1. Re3S3Se2Te [P3m1, no. 156]: rVV10+SOC density of states within about 0.2 eV of the Fermi energy 0.885 states/eV per atom, largest local magnetic moment (spin contribution) 0.392 μB, highest atom-resolved orbital moment m_L in absolute value 0.169 μB
2. NbLuO4 [P4/nbm, no. 125]: PBEsol (remark: doubtful) m_h* (harmonic average over directions) 1.829 m0
3. Al3Fe2Mn [Cmmm, no. 65]: PBEsol density of states within about 0.4 eV of the Fermi energy 0.777 states/eV per atom, modulus of rigidity (Hill average) 76.79 GPa, E_VRH 195.9 GPa, highest phonon frequency at q = 0 for the cell used in the calculation 383.2 1/cm, largest local magnetic moment (spin contribution) 2.353 μB, isotropic Poisson ratio (VRH) 0.276
4. AlAu5 [Cmmm, no. 65]: MACE-MPA-0 (machine-learned potential) volume per atom 18 Å³/atom
5. ZrRuNiZn [Pmmm]: HISS density of states within about 0.2 eV of the Fermi energy 0.190 states/eV per atom, mean Fermi velocity ⟨v_F⟩ 5.312 10⁵ m/s
6. Ga2Zn2MgBa [P-3m1, no. 164]: r2SCAN+SOC density of states within about 0.2 eV of the Fermi energy 0.420 states/eV per atom
7. Ba2NF [R-3m, no. 166], 6 GPa: evGW0@r2SCAN theoretical minimum direct band gap 1.722 eV
8. ordered GeS0.5SeTe0.5 [P3m1, no. 156], lattice parameters set to Zr2SSe2Te values: HISS+SOC theoretical energy band gap 0.0 eV
9. 1T-PtSe2: LDA (remark: doubtful: it relaxed to a cell whose proportions differ from the given one's by over 8%; without LO-TO splitting) ω_max(Γ) 220 1/cm
10. SnSi4Ge2C [Pm, no. 6]: HSE06 (remark: without LO-TO splitting) ω_max(Γ) 764 1/cm
11. Ga4InAgS4Se4 [P-42m, no. 111]: LDA theoretical energy band gap 0.3 eV
12. GaSb [P63mc, no. 186], lattice parameters set to InSb values: HSE06 theoretical energy band gap 0.0 eV [measured: unstrained GaSb (zincblende, F-43m): band gap = 0.81 eV (4 K)]
13. CdLiCsTe2 [I-4m2, no. 119]: MACE-MPA-0+D3(BJ) (machine-learned potential) modulus of rigidity (Hill average) 10.90 GPa, E_VRH 27.46 GPa, elastic modulus C11 39.34 GPa, elastic modulus C12 10.34 GPa, elastic modulus C13 11.55 GPa, elastic modulus C33 27.74 GPa
14. ordered HgSe0.75S0.25 [Amm2, no. 38]: Stillinger-Weber (force field) frequency of the lowest Γ-point optical mode (negative values denote imaginary frequencies) 19.60 1/cm
15. Mg2V2O7 [C2/m]: r2SCAN volume per atom 12 Å³/atom [measured: Mg2V2O7 (P-1): volume = 12.13 Å³/atom (diffraction)]
16. Ag2TlBiI4Br2 [P1]: PBEsol (remark: doubtful) m_h* (harmonic average over directions) 1.157 m0